| compound | space group | case | theory | remark | result | observed |
|---|---|---|---|---|---|---|
| EuZn2Ge2 | I4/mmm, No. 139 | on the lattice of EuNi2Ge2 | DFT (PBE) | - | largest local spin magnetic moment μ_spin 6.538 μB | - |
| Gd3SnC | Pm-3m, No. 221 | - | DFT (PBE) | - | largest local spin magnetic moment μ_spin 6.855 μB | - |
| MgCoO2 | P3m1, No. 156 | - | DFT (PBEsol) | not the ground state | largest local spin magnetic moment μ_spin 2.505 μB | - |
| Mn2PbO4 | Ama2 | - | DFT (r2SCAN) | - | largest local spin magnetic moment μ_spin 3.750 μB | - |
| K6Mn2O5 | P42/mnm, No. 136 | - | DFT (r2SCAN) | - | largest local spin magnetic moment μ_spin 4.210 μB | - |
| Ba3IrMn2O9 | R3m, No. 160 | - | DFT (PBE) | - | largest local spin magnetic moment μ_spin 2.506 μB | - |
| goethite (HFeO2) | Pnma, No. 62 | +3% biaxial strain in the (010) plane | DFT (PBE) | - | largest local spin magnetic moment μ_spin 3.683 μB; E_strain 7.364 meV/atom; average in-plane normal stress (+ tensile, − compressive) 4.393 GPa | unstrained HFeO2 (Pnma): ordered moment 3.64 μB (for Fe, 64.8 K, neutron powder diffraction) |
| Fe3NiC | Pm-3m | - | DFT (PBEsol) | - | largest local spin magnetic moment μ_spin 1.667 μB | - |
| Ba2Ni2VF12 | P-1, No. 2 | - | PBE+U | - | largest local spin magnetic moment μ_spin 1.830 μB | - |
| Ti3Cr2Al2C3 | R-3m | - | DFT (PBE) | - | largest local spin magnetic moment μ_spin 0.030 μB | - |
| Eu2STe | P4/mmm | - | hybrid DFT (HSE06) | - | largest local spin magnetic moment μ_spin 6.722 μB | - |
| Na2AgMnO3 | P42/mnm, No. 136 | - | PBE+U | - | largest local spin magnetic moment μ_spin 3.750 μB | - |
| KVSn3O8 | Cm | - | DFT (r2SCAN) | - | largest local spin magnetic moment μ_spin 1.840 μB | - |
| Ni3Zn5O8 | P3m1 | - | DFT (r2SCAN) | - | largest local spin magnetic moment μ_spin 1.670 μB | - |
| Mn2SeTe | P-6m2, No. 187 | - | HSEsol | - | largest local spin magnetic moment μ_spin 4.379 μB | - |
| manganese antimonate | P321, No. 150 | - | PBE+U | - | largest local spin magnetic moment μ_spin 4.630 μB | ordered moment 4.12 μB (for Mn, 6 K, neutron powder diffraction) |
| Li2HgCrF7 | Ima2 | - | PBE+U | - | largest local spin magnetic moment μ_spin 2.900 μB | - |
| FeIn2O4 | Imma, No. 74 | - | DFT (r2SCAN) | - | largest local spin magnetic moment μ_spin 3.730 μB | - |
| PrN | Fm-3m | - | hybrid DFT (HSE06) | - | largest local spin magnetic moment μ_spin 1.887 μB | - |
| H2MnO2 | - | sheet, +2% biaxial strain in its plane | DFT (PBEsol) | - | largest local spin magnetic moment μ_spin 4.498 μB; mean in-plane 2D stress (positive = tensile) 1.445 N/m | - |
| K2CoVF8 | Cmme, No. 67 | - | DFT (r2SCAN) | - | largest local spin magnetic moment μ_spin 2.830 μB | - |
| Mn2SSe | P4mm, No. 99 | - | DFT (r2SCAN) | - | largest local spin magnetic moment μ_spin 3.836 μB | - |
| HfMo2TiO8 | P2/m, No. 10 | - | hybrid DFT (HSE06) | - | largest local spin magnetic moment μ_spin 1.070 μB | - |
| Sr2RhMnO6 | P-3m1, No. 164 | - | PBE+U | - | largest local spin magnetic moment μ_spin 3.030 μB | - |